Within r2SCAN+SOC, Cs2CaCd2S4 (C2/m) is found to have a hole conductivity effective mass (directional harmonic mean) of 0.918 mₑ.

Ag₂PdLiZr₈ (I4/mmm, #139) (+4.5% shear deformation between [100] and [001]) was studied in HSE12, where its electronic DOS in a window of about ±0.4 eV centered on the Fermi energy equals 0.406 states/eV per atom, its energy difference ΔE with respect to the unstrained lattice equals 7.242 meV/atom and its τ_shear equals 2.553 GPa.

GaNb (Cmcm, #63) (ε_biax = -0.5% in the (010) plane) was studied in SevenNet-0 (machine-learned potential), where its energy difference ΔE with respect to the unstrained lattice equals 0.601 meV/atom and its half-trace of the in-plane stress tensor (compression negative) equals -1.166 GPa.

Nb₂TiSb (P4₂/mmc, #131) was studied in optB88-vdW, where its electronic DOS in a window of about ±0.2 eV centered on the Fermi energy equals 1.345 states/eV per atom.

Within r²SCAN, BaSrGa (F-43m) is found to have a heat of formation of -0.25 eV/atom.

Within r²SCAN, Hg3Al3Sb3SO2 (Cm) is found to have an average distance from the Hg site to its 4 nearest neighbors of 2.797 Å.

SnHgCu₂Te₄ (I4̄2m, #121) (+1.5% shear deformation between [110] and [001]) was studied in r²SCAN, where its mean distance to the closest neighbouring atom equals 2.641 Å, its minimum first-shell distance around Hg equals 2.847 Å and its distance from mercury to the furthest atom in its first coordination sphere equals 2.848 Å.

Within rVV10, AsP₃ (P1, #1) is found to have a V/N of 21.3 Å³/atom.

Within mBJ, In2S3 (R-3c) (-1% biaxial strain in the (11-20) plane) is found to have a theoretical band-gap energy of 1.83 eV. In experiments on unstrained In2S3 (I41/amd), the band gap is 2.1 eV.

tetradymite-type Sb₂SeTe₂ (R3̄m, #166) (under 4 GPa pressure) was studied in rVV10 (remark: without LO-TO splitting), where its ω_max(Γ) equals 178 cm^-1. Experiment gives Sb2SeTe2 (rhombohedral tetradymite-type, R-3m) at ambient pressure a highest zone-centre phonon of 168 cm⁻¹ (300 K, polarised micro-Raman).

Within optB88-vdW, Zn₃HgS₂Te₂ (P3m1, #156) is found to have a heat of formation of -0.47 eV/atom.

Within r²SCAN, InAgTi₃Zr₃ (R3, #146) is found to have a V/N of 19.6 Å³/atom.

Al₂Na₅ (R3̄m, #166) was studied in HSE06, where its heat of formation equals 0.13 eV/atom.

Within GGA-PBEsol, CdZn2In2O6 (R3m) (-1.5% biaxial strain in the (11-20) plane) is found to have a lowest zone-center optical phonon frequency (negative if imaginary) of 38.65 cm^-1.

PbSiCSn (R3m, #160) was studied in HSE06, where its theoretical band-gap energy equals 0.00 eV.

CdPb₃STe₃ (R3m, #160) was studied in GGA-PBEsol, where its hole conductivity effective mass (directional harmonic mean) equals 0.243 mₑ, its arithmetic mean of the Voigt and Reuss shear moduli equals 20.54 GPa, its Hill-averaged Young's modulus equals 54.35 GPa, its C11 equals 78.42 GPa and its C12 equals 36.83 GPa.